RbTlPdF3Br (Pm, monoclinic), +2% biaxial strain in the (001) plane by HSE06 -> computed Eg 3.01 eV
chalcopyrite CuBS2 by HSE06 -> computed Eg 2.77 eV [experiment: optical gap 3.61 eV (at an unstated temperature, by diffuse reflectance, on a powder)]
Au3Ag4 (Immm, orthorhombic), +3.6% uniaxial strain along [010] by HSEsol -> computed Eg 0.00 eV
MgIn2GeN4 (I-42m, tetragonal), -1.5% biaxial strain in the (100) plane, other dimensions held by HSE06 -> computed Eg 2.11 eV
Al5As3Sb2 (R3m, rhombohedral), on the lattice of Ga5As3Sb2 by HISS -> computed Eg 1.62 eV
MgO (P3m1, trigonal), +3.6% shear strain between [1-100] and [11-20] by r²SCAN+D4 -> computed Eg 4.28 eV [experiment: unstrained MgO (Fm-3m): band gap 7.77 eV (reflectance)]
ScNaTe2 (R3m, rhombohedral), on the lattice of ScAgTe2 by HSE06 -> computed Eg 1.80 eV [experiment: unstrained ScNaTe2 (R-3m): band gap 1.2 eV (powder, optical absorption)]
MgPd2O3 (Immm) by optPBE-vdW -> computed Eg 0.00 eV
Hf6PtAl2 (P-62m, hexagonal), -3% biaxial strain in the (11-20) plane by HSE06 -> computed Eg 0.00 eV
FeB (P-6m2, hexagonal), +0.75% biaxial strain in the (11-20) plane by HSE06 -> computed Eg 0.00 eV [experiment: unstrained FeB (Pnma): band gap 0 eV (a metal, no gap)]
Sn3Ge2 (Imm2), at 0.5 GPa by r²SCAN -> computed Eg 0.00 eV
Sc4PAsBi2 (P2/m, monoclinic), at 1 GPa by HSE06 -> computed Eg 0.00 eV
SrSn2TeS2 (C2, monoclinic) by SOGGA -> computed Eg 0.37 eV
B2AsBi (P-4m2, tetragonal) by TASK -> computed Eg 0.65 eV
SnGe4Pb (Imm2, orthorhombic), at 3 GPa by OFR2 -> computed Eg 0.00 eV
BaZn2AgSi (I4mm) by r²SCAN+SOC -> computed Eg 0.00 eV
CdCrF6 (R-3, rhombohedral), on the lattice of ZnCrF6 by vdW-DF-cx -> computed Eg 0.00 eV
ScCuOSe (P4/nmm, tetragonal), on the lattice of ScCuOS by HSE06 -> computed Eg 2.49 eV
PbSe (P3m1, trigonal) by HSE06 -> computed Eg 0.62 eV [experiment: PbSe (phase not stated): band gap 0.26 eV (298 K, direct, at L, optical absorption)]
Ca5B3O9F (Cm, monoclinic), -1.5% uniaxial strain along [010] by r²SCAN -> computed Eg 4.91 eV
ZnIn2GeO6 (R-3, rhombohedral) by HSE06 -> computed Eg 3.10 eV
kesterite-type Cu2ZnSnSe4, -3% uniaxial strain along [001] by HSE06 -> computed Eg 0.73 eV [experiment: unstrained Cu2ZnSnSe4 (tetragonal, I-4): band gap 1.0 eV]
AlPO4 (Cmcm) by DD-r²SCANH -> computed Eg 9.51 eV [experiment: AlPO4 (phase not stated): optical gap 8.1 eV]
Cd4SSe2Te (P-4m2, tetragonal), at 2 GPa by HSE06 -> computed Eg 1.44 eV
Ca4Mg2BiAsSb2 (Pm, monoclinic) by HSE06 -> computed Eg 1.18 eV
Zn2P2O7 (C2/c, monoclinic) by PBEsol -> computed Eg 3.78 eV
Ca4AsP11 (P1), +2% biaxial strain in the (100) plane, other dimensions held by DSH -> computed Eg 1.99 eV
Mg4Zn4S7Se (P3m1) by r²SCAN-L -> computed Eg 2.36 eV
AuIn2 (P4/mmm, tetragonal) by PBEsol -> computed Eg 0.00 eV [experiment: AuIn2 (Fm-3m): band gap 0 eV (a metal, no gap)]
MgCd3Se4 (P-43m, cubic) by HSE06 -> computed Eg 2.01 eV
Mo2AlRh (Cmmm, orthorhombic), on the lattice of Mo2IrRh by HSE06 -> computed Eg 0.00 eV
TaIrAl (I4mm, tetragonal) by WC -> computed Eg 0.00 eV